Simulation summary

- Br₈PuRbSr₂ (P2/m): DFT-HSE06 calculated minimum direct energy gap 3.46 eV
- InMoO₄ (Cmmm): GW (G₀W₀@r²SCAN) calculated minimum direct energy gap 1.68 eV, calculated fundamental gap including spin–orbit effects 1.48 eV, abs(E_VBM↑ − E_VBM↓) 1.91 eV, absolute energy difference between the majority- and minority-spin CBMs 0.05 eV, renormalisation factor Z at the valence-band maximum 0.73, quasiparticle renormalization factor Z at the CBM 0.73
- LiPa₈S₁₇ (C2/m): DFT-HSE06 calculated minimum direct energy gap 0.49 eV
- Ce₃N₆Ti₂ (I4/mmm): DFT-HSE06 calculated minimum direct energy gap 1.28 eV
- Br₄Li₂Mn (Cmmm): GW (G₀W₀@r²SCAN) calculated minimum direct energy gap 5.66 eV, calculated fundamental gap including spin–orbit effects 5.63 eV, renormalisation factor Z at the valence-band maximum 0.79, quasiparticle renormalization factor Z at the CBM 0.74
- KBr·H2O (Pmma): r²SCAN+rVV10 calculated minimum direct energy gap 4.95 eV
- BaO₂Sn (P2₁/c): DFT-HSE06 calculated minimum direct energy gap 2.22 eV, calculated fundamental gap including spin–orbit effects 2.21 eV, calculated minimum direct band gap with spin-orbit coupling 2.21 eV
- LiTlY2Cl8 (P2/m): DFT-HSE06 calculated minimum direct energy gap 4.38 eV, calculated fundamental gap including spin–orbit effects 3.99 eV, calculated minimum direct band gap with spin-orbit coupling 4.36 eV
- BrClI₂ (Cmc2₁): DFT-HSE06 calculated minimum direct energy gap 2.81 eV, calculated fundamental gap including spin–orbit effects 2.40 eV, calculated minimum direct band gap with spin-orbit coupling 2.72 eV
- BiBrSe (Pnma): GW (G₀W₀@r²SCAN) calculated minimum direct energy gap 2.60 eV, renormalisation factor Z at the valence-band maximum 0.77, quasiparticle renormalization factor Z at the CBM 0.79, calculated fundamental gap including spin–orbit effects 1.75 eV, calculated minimum direct band gap with spin-orbit coupling 1.79 eV; vs measured: optical gap 1.5 eV (light polarised E parallel to c); BiBrSe (Pnma): smallest direct gap 1.54 eV (film, room-temperature photoluminescence peak)
- BaSnS2 (Pm): DFT-HSE06 calculated minimum direct energy gap 1.32 eV, calculated fundamental gap including spin–orbit effects 1.24 eV, calculated minimum direct band gap with spin-orbit coupling 1.26 eV; vs measured: BaSnS2 (monoclinic, P21/c): band gap 2.4 eV
- Gd(SeO3)Br (Pnma): DFT-HSE06 calculated minimum direct energy gap 5.58 eV
- As₂CdK₂Rb₂ (R3̄m): r²SCAN+rVV10 calculated minimum direct energy gap 1.04 eV
- CaLa₂S₄ (Pnma): r²SCAN+rVV10 calculated minimum direct energy gap 2.12 eV; vs measured: CaLa2S4 (Th3P4 type, I-43d): band gap 2.7 eV (powder)
- K3ReH8 (I-42m): DFT-HSE06 calculated minimum direct energy gap 3.66 eV, calculated fundamental gap including spin–orbit effects 3.57 eV, calculated minimum direct band gap with spin-orbit coupling 3.66 eV
- RbSiS3 (P-1): r²SCAN+rVV10 calculated minimum direct energy gap 2.91 eV
- C₁₀H₈N₂O₆V₂Zn (P1̄): DFT-HSE06 calculated minimum direct energy gap 3.47 eV, calculated fundamental gap including spin–orbit effects 3.47 eV
- Ba2CaOs3O12 (C2): DFT-HSE06 calculated minimum direct energy gap 1.45 eV
- AsFrH₂O₄ (Fdd2): DFT-HSE06 calculated minimum direct energy gap 5.79 eV, calculated fundamental gap including spin–orbit effects 5.77 eV, calculated minimum direct band gap with spin-orbit coupling 5.77 eV
- Na2YMoF8 (P2/m): DFT-HSE06 calculated minimum direct energy gap 4.12 eV
- S₂SnSr (P2₁/c): DFT-HSE06 calculated minimum direct energy gap 2.01 eV, calculated fundamental gap including spin–orbit effects 1.82 eV, calculated minimum direct band gap with spin-orbit coupling 1.95 eV
- Cs3PuO4(OH)2·3H2O (C2/c): DFT-HSE06 calculated minimum direct energy gap 3.83 eV
- TlBaVF6 (P3m1): DFT-HSE06 calculated minimum direct energy gap 3.69 eV, calculated fundamental gap including spin–orbit effects 3.62 eV
- Na2CdPuSe4 (P2/m): DFT-HSE06 calculated minimum direct energy gap 1.11 eV
- C₁₀H₁₆Cl₄N₆Pd (P1̄): r²SCAN+rVV10 calculated minimum direct energy gap 1.53 eV
- Na2Cu2US4 (C2/m): DFT-HSE06 calculated minimum direct energy gap 2.05 eV
- LaLiO₂ (P2₁/c): GW (G₀W₀@r²SCAN) calculated minimum direct energy gap 5.99 eV, renormalisation factor Z at the valence-band maximum 0.76, quasiparticle renormalization factor Z at the CBM 0.82, calculated fundamental gap including spin–orbit effects 5.71 eV, calculated minimum direct band gap with spin-orbit coupling 5.99 eV
- AgB₂CsF₈ (R3̄): DFT-HSE06 calculated minimum direct energy gap 6.09 eV, calculated fundamental gap including spin–orbit effects 5.95 eV
- NH4FeCl4 (I41/a): DFT-HSE06 calculated minimum direct energy gap 3.64 eV
- K₂NbO₆Pa (P4mm): DFT-r2SCAN calculated minimum direct energy gap 3.43 eV, calculated fundamental gap including spin–orbit effects 3.23 eV
- MnS₂Sr (P2₁/c): DFT-HSE06 calculated minimum direct energy gap 3.23 eV
- Mg₂O₄Si (Cmc2₁): DFT-HSE06 calculated minimum direct energy gap 6.75 eV, calculated fundamental gap including spin–orbit effects 6.75 eV; vs measured: Mg2O4Si (forsterite, Pnma): optical gap 7.5 eV (single crystal, onset of absorption, possibly excitonic, band gap may be higher, optical transmission); Mg2O4Si (forsterite, olivine, Pnma): band gap 8.8 eV (approximate)